trigonal ordered Ga0.75Al0.25As (P3m1), +1% biaxial strain parallel to (0001) by DFT (PBEsol) → energy relative to the unstrained cell 2.247 meV/atom, mean in-plane stress, positive in tension 1.581 GPa
trigonal MgZnSSe (P3m1) by vdW-DF-cx → volume 23 Å³ per atom
MnFeNi6 (P4/mmm) by MS2 → net magnetic moment 1.4 μB per atom
rhombohedral PbZrO3 (R3m) by WC → volume 15 Å³ per atom [lab value: PbZrO3 (Pbam): volume 14.25 Å³/atom (300 K, diffraction)]